DFT results

Within DFT-HSE06, spinel Fe2GeO4 (structure from r2SCAN with a Hubbard U correction) is found to have a theoretical electronic band gap of 2.20 eV. Experiment gives Fe2GeO4 (Fd-3m) an optical gap of 2.3 eV (spinel, single crystal, approximate, optical absorption edge).
alpha-quartz-type GaAsO4 [P3121] was studied in r2SCANh, where its a-axis length equals 5.002 Å and its length of lattice vector c equals 11.403 Å. Experimentally, it has a = 4.986, c = 11.375 Å (173 K, diffraction).